DFT results

With DFT-r2SCAN, we obtain for Nb5N6 in P63/mcm a lattice constant a of 5.210 Å and a lattice constant c of 10.405 Å. Experiment gives it a = 5.193, c = 10.38 Å (diffraction).
With DFT (LDA), we obtain for rock-salt Ga0.75Sc0.25N doped with 16.7 at.% Al (cation basis) (fully relaxed Ga28Sc12Al8N48 supercell, one special quasi-random structure) a lattice constant a of 4.229 Å.
With DFT (LDA), we obtain for ZnO, layered hexagonal, buckling suppressed by constraint, Mg dopant on 8.33% of cation sites (fully relaxed Zn44Mg4O48 supercell, one special quasi-random structure) (remark: not checked against measurements) a lattice constant a of 3.379 Å and a lattice constant c of 4.394 Å.
With r2SCAN+rVV10, we obtain for rock salt GaN with Sc on 4.17% of the cation sites (stress-free, one quasi-random Ga46Sc2N48 cell) a lattice constant a of 4.223 Å.
With r2SCAN+rVV10, we obtain for zb-Zn0.67Mg0.33O with 4.17% of the cations replaced by Na and 2.08% of the O sites left vacant for charge compensation (fully relaxed Zn30Mg16Na2O47 supercell, one special quasi-random structure) (remark: not checked against measurements) a lattice constant a of 4.564 Å.
With DFT (LDA), we obtain for rutile TiO2 ((001) thin film at an equibiaxial strain of -0.5%, P42/mnm phase, axes of the rutile prototype with a ≤ b) (remark: not checked against measurements) a lattice constant a of 4.529 Å, a lattice constant b of 4.529 Å, a lattice constant c of 2.929 Å and a volume per formula unit of 30.04 Å³.
Calculations on Ga-doped wurtzite Al0.75Sc0.25N with Ga on 16.7% of cation sites ((0001) thin film under -1% biaxial strain, one quasirandom Al28Sc12Ga8N48 supercell) with DFT (LDA) (remark: not checked against measurements) yield a lattice constant a of 3.175 Å and a lattice constant c of 5.054 Å.
With r2SCAN+rVV10, we obtain for Ba-alloyed RP Sr3Ti2O7 (4 Sr → Ba per 2 f.u.) (lowest arrangement found, stress-free, space group Fmm2, the ideal Ruddlesden-Popper cell's axes a ≤ b) (remark: not checked against measurements) a lattice constant a of 3.959 Å, a lattice constant b of 3.959 Å, a lattice constant c of 21.071 Å, a volume per formula unit of 165.13 Å³, a mean bond angle at the anions that join octahedra of 176.1 degrees and a largest deviation of a cell angle from 90° of 0.1 degrees.
With r2SCAN+rVV10, we obtain for polar orthorhombic (Pca21) HfO2 with Be on 3.12% of the cation sites and compensating vacancies on 1.56% of the O sites ((111) film at +2% biaxial strain, one quasi-random Hf31BeO63 cell) (remark: not checked against measurements) a lattice constant a of 5.280 Å, a lattice constant b of 5.077 Å and a lattice constant c of 5.060 Å.
Calculations on B3-type ZnO with Cd at 33.3% cation-site occupancy (fully relaxed Zn32Cd16O48 supercell, one special quasi-random structure) with r2SCAN+rVV10 (remark: not checked against measurements) yield a lattice constant a of 4.700 Å.
With DFT (LDA), we obtain for Lu-doped wurtzite AlN with Lu on 50% of cation sites (fully relaxed Al24Lu24N48 supercell, one special quasi-random structure) (remark: not checked against measurements) a lattice constant a of 3.420 Å and a lattice constant c of 4.998 Å.
With DFT-PBEsol, we obtain for zinc blende GaN co-doped with 16.7% Mg and 16.7% Ti on the cation sites (fully relaxed Ga32Mg8Ti8N48 supercell, one special quasi-random structure) (remark: not checked against measurements) a lattice constant a of 4.544 Å.
With DFT-PBEsol, we obtain for wurtzite GaN with Mg on 16.7% of the cation sites and Zr on 16.7% of the cation sites (stress-free, one quasi-random Ga32Mg8Zr8N48 cell) (remark: not checked against measurements) a lattice constant a of 3.290 Å and a lattice constant c of 5.216 Å.
Calculations on anatase TiO2:Ce (3 Ce_Ti per 8 f.u.) (single quasirandom supercell with P1 symmetry at zero stress, a ≤ b along the ideal anatase axes) with r2SCAN+rVV10 (remark: not checked against measurements; the anatase cell is probably only metastable; the anatase cell is partly reconstructed; functionals give different forms of the anatase cell; the relaxation didn't fully converge) yield a lattice constant a of 3.534 Å, a lattice constant b of 3.804 Å, a lattice constant c of 11.032 Å, a volume per formula unit of 36.38 Å³ and a largest deviation of a cell angle from 90° of 9.1 degrees.
With r2SCAN+rVV10, we obtain for bulk cubic perovskite SrMoO3 (equilibrium lattice at zero stress) (remark: not checked against measurements) a lattice constant a of 3.982 Å.
With DFT-r2SCAN, we obtain for wurtzite AlN with Ca on 8.33% of the cation sites and Hf on 8.33% of the cation sites ((0001) film at -1% biaxial strain, one quasi-random Al40Ca4Hf4N48 cell) (remark: not checked against measurements) a lattice constant a of 3.175 Å and a lattice constant c of 5.092 Å.
With r2SCAN+rVV10, we obtain for GaN, layered hexagonal, buckling suppressed by constraint, Sc dopant on 25% of cation sites (in-plane cell vectors of the wurtzite phase's (0001) plane scaled by +1% biaxial strain, one special quasi-random Ga36Sc12N48 cell) (remark: not checked against measurements) a lattice constant a of 3.300 Å and a lattice constant c of 4.802 Å.
Calculations on zinc blende Al0.75Sc0.25N co-doped with 2.08% Ca and 2.08% Zr on the cation sites (fully relaxed Al34Sc12ZrCaN48 supercell, one special quasi-random structure) with DFT (LDA) (remark: not checked against measurements) yield a lattice constant a of 4.487 Å.
Calculations on Lu-doped wurtzite AlN with Lu on 33.3% of cation sites ((0001) thin film under +3% biaxial strain, one quasirandom Al32Lu16N48 supercell) with DFT-PBEsol (remark: not checked against measurements) yield a lattice constant a of 3.417 Å and a lattice constant c of 4.905 Å.
With DFT-PBEsol, we obtain for AuCu3-type ScIn3 in Pm-3m, #221 a lattice constant a of 4.451 Å. As measured, ScIn3 (Pm-3m) has a = 4.46 Å (diffraction).
With DFT (LDA), we obtain for B3-type AlN with Lu at 41.7% cation-site occupancy (fully relaxed Al28Lu20N48 supercell, one special quasi-random structure) (remark: not checked against measurements) a lattice constant a of 4.626 Å.
Calculations on Al-doped rutile TiO2 with 2 Al replacing Ti and 1 O vacancy per 8 formula units (most energetically favorable configuration examined, (101) film epitaxially constrained to the RuO2 lattice, symmetry P1, ideal rutile parent-cell axes) with DFT-PBEsol (remark: not checked against measurements) yield a lattice constant a of 4.574 Å, a lattice constant b of 4.467 Å, a lattice constant c of 2.957 Å, a volume per formula unit of 30.19 Å³ and a largest deviation of a cell angle from 90° of 1.8 degrees.
With r2SCAN+rVV10, we obtain for polar orthorhombic (Pca21) Hf0.5Zr0.5O2 with In on 12.5% of the cation sites and Ta on 12.5% of the cation sites (stress-free, one quasi-random Hf12Zr12In4Ta4O64 cell) (remark: not checked against measurements) a lattice constant a of 5.251 Å, a lattice constant b of 5.024 Å and a lattice constant c of 5.062 Å.
With DFT (LDA), we obtain for the RP-type layered perovskite Sr4Ti3O10 ((001) film at +2% biaxial strain, space group Aea2, the ideal Ruddlesden-Popper cell's axes a ≤ b) (remark: not checked against measurements) a lattice constant a of 3.926 Å, a lattice constant b of 3.926 Å, a lattice constant c of 27.352 Å, a volume per formula unit of 210.79 Å³ and a mean bond angle at the anions that join octahedra of 172.2 degrees.